Calculated properties

Calculations on the (010) surface of Mn2Fe3Pd (C2/m) (7.0 Å film) with GGA-PBEsol (remark: doubtful) yield a magnetic moment of 1.33 μB/atom. Calculations on the (010) AgPdSr2 surface (P21/m, #11) (6.9 Å slab) with HSE06 yield a calculated band gap of 0.00 eV. Calculations on a neutral Zr vacancy (5-fold site) in Zr2TiC2 (C2/m) (30-atom cell) with r²SCAN yield a mean outward shift of the defect site's first shell of neighbours of 0.133 Å and a largest shift of a host atom of 0.202 Å. With GGA-PBEsol, we obtain for a (010) film of TiCoNi2Al2 (about 12 Å thick (on the ordered crystal's own axes), with Si for the outermost Al) a density of states within about 0.2 eV of the Fermi level of 0.638 states/eV per atom. Calculations on the (010) PtCoW surface (Imm2, #44) (9.2 Å slab) with mBEEF yield a density of states within about 0.2 eV of the Fermi level of 0.850 states/eV per atom, a spin polarisation near the Fermi level of -21.01 % and a largest spin moment on one atom of 1.877 μB. With r²SCAN, we obtain for VMoO5 (vanadyl molybdate) (Cm, #8) a volume of 11.9 Å³/atom. Experimentally, VMoO5 (P4/n) has a volume of 13.30 Å³/atom (diffraction). With rev-vdW-DF2, we obtain for Hf substituting for Zr (site 1 of 2) in Zr3TiN4 (I4/mmm) (16.7% Hf) a density of states within about 0.4 eV of the Fermi level of 0.385 states/eV per atom. With r²SCAN, we obtain for Mn substituting for Bi (Mn_Bi) in BiSn2Au6 (C2/c, #15) (1 out of 4) a density of states within about 0.4 eV of the Fermi level of 0.361 states/eV per atom, a spin polarisation near the Fermi level of -1.43 %, a net spin moment of the cell of 4.428 μB and a largest spin moment on one atom of 4.425 μB.